DFT results

CdIn2S4 in Ama2 was studied in AM05, where its calculated band gap equals 1.06 eV. When CdIn2S4 (Fd-3m) is measured, the band gap is 2.28 eV (300 K, indirect, absorption). Within r²SCAN, Ag2CuSn in P21/m is found to have a calculated band gap of 0.00 eV. Within HSE06@PBE, AlF3 in Pm-3m (+1.5% uniaxial strain along [001]) is found to have a calculated band gap of 9.87 eV. As measured, unstrained AlF3 (R-3c) has a band gap of 11.0 eV (approximate value). B6N5P in P-62m (at 6 GPa) was studied in HSE06@PBE, where its calculated band gap equals 1.17 eV. CoRu2Ni in Cm was studied in PBEsol, where its calculated band gap equals 0.00 eV. Within HSE06@PBE, GaAl2N3 in Cm (-2.4% uniaxial strain along [100]) is found to have a calculated band gap of 4.51 eV. In the lab, GaAl2N3 (alloy, P63mc) shows a band gap of 4.87 eV (film, optical transmittance and reflectance). Zn2AsBr in R3m (+2.25% shear strain between [0001] and [1-100]) was studied in HSE06, where its calculated band gap equals 0.29 eV. GaP in P63/mmc was studied in HSEsol, where its calculated band gap equals 0.00 eV. In experiments on GaP (phase not stated), the band gap is 2.24 eV (indirect, approximate). Within PBEsol, MnS2 in Fd-3m (-0.75% uniaxial strain along [111]) is found to have a calculated band gap of 0.00 eV. Experimentally, unstrained MnS2 (Pa-3) has a band gap of 2.0 eV (approximate value quoted from Zhou et al.). Within PBE0, CdHgSSe in P3m1 (+2% biaxial strain in the (0001) plane, other dimensions held) is found to have a calculated band gap of 1.18 eV. Within vdW-DF2, enargite (Cu3AsS4) (-0.75% biaxial strain in the (001) plane) is found to have a calculated band gap of 0.00 eV. When unstrained Cu3AsS4 (Pmn21) is measured, the band gap is 1.24 eV. Mo6IrAu in Pm-3 (+3% biaxial strain in the (110) plane) was studied in PBE, where its calculated band gap equals 0.00 eV. TiMo2WTe8 in Pmm2 (+3% biaxial strain in the (010) plane, other dimensions held) was studied in PBE, where its calculated band gap equals 0.00 eV. Within r²SCAN, ordered InSb0.75P0.25 in P-43m (on the lattice of Ga4Sb3P) is found to have a calculated band gap of 0.63 eV. Within r²SCAN, YScInN3 in P3m1 is found to have a calculated band gap of 1.60 eV. Si3P4 in P63 was studied in HSE06, where its calculated band gap equals 0.87 eV.